Simulation summary

layered LiCoO2 [R-3m], +1.2% uniaxial strain along [1-100] by GGA-PBEsol (remark: without LO-TO splitting) => highest optical phonon frequency at Γ 581 cm⁻¹ [experimental value: unstrained LiCoO2 (rhombohedral layered, R-3m): highest zone-centre phonon 595 cm⁻¹ (Raman spectroscopy)]
HfPb2GeO8 [Cmm2, no. 35] by GGA-PBEsol (remark: without LO-TO splitting) => highest optical phonon frequency at Γ 732 cm⁻¹
NiIr2 [P-3m1, no. 164] by LDA (VWN) => density of states N(E) averaged over approximately E_F ± 0.2 eV 1.331 states/eV per atom, ⟨v_F⟩ 3.848 10⁵ m/s, largest on-site spin moment 0.000 μB
CaAl2S4 [R-3m] by HSE06+D3 => lowest zone-center optical phonon frequency (negative if imaginary) 54.92 cm⁻¹
CdI2-type TiTe2, +1% uniaxial strain along [1-100] by HSE06+D3(BJ) => V/N 24.6 Å^3/atom [experimental value: unstrained TiTe2 (P-3m1): volume 26.76 Å³/atom (diffraction)]
VSeCl [C2/m, no. 12] by r2SCAN+D3(BJ) (remark: doubtful: it relaxed to a cell whose proportions differ from the given one's by over 8%) => V/N 21.5 Å^3/atom
KRb3Cl4F4 [Amm2, no. 38] by r²SCAN => m_e* 1.78 m_0
Ga2NAs [P3m1, no. 156], +1.5% biaxial strain in the (11-20) plane by N12 => V/N 16.7 Å^3/atom
K2PdSe2 [Cmc2_1, no. 36] by MS-B86bl => m_e* 0.68 m_0
Hf2WAl3 [R-3m, no. 166], -1.5% uniaxial strain along [0001] by HSE => calculated band gap E_g 0.00 eV
HfVSi2O7 [C2, no. 5] by HSE => E_f -3.03 eV per atom
La6MoO12 [R-3, no. 148] by TM (remark: doubtful: it includes the strain energy of another functional's geometry) => E_f -3.27 eV per atom